Simulation summary

Q: What does r2SCAN give for potassium silver antimonide (K2AgSb) (space group Cmcm)?
A: The volume per atom is 34.2 A^3/atom.
As measured, K2AgSb (C2221) has a volume of 33.97 Å³/atom (diffraction).

Task: estimate the r2SCAN result for yttrium aluminum gallium nitride (Y4AlGaN6) (space group C2/m).
Answer: volume per atom 12.9 A^3/atom